First-principles data

We ran vdW-DF-cx on Heusler Co₂FeGe and found that its length of lattice vector a is 5.664 Å. Measurements on it find a = 5.743 Å. When SmAlO3 in Pnma is calculated with HSEsol (remark: of the electrons alone, at long wavelengths), the index of refraction is 1.99 and the n_max − n_min is 0.0338. We ran G₀W₀@HSE06 on Cs2SnP2Se6 in P21/c (on the r2SCAN+rVV10 structure) and found that its calculated E_g^dir is 3.49 eV. Experiment gives Cs2SnP2Se6 (P21/c) a band gap of 2.06 eV (monoclinic). When Heusler Cu₂NiSn is calculated with LAK, the mean atomic volume is 14.4 Å³/atom. Measurements on it find a volume of 13.26 Å³/atom (diffraction).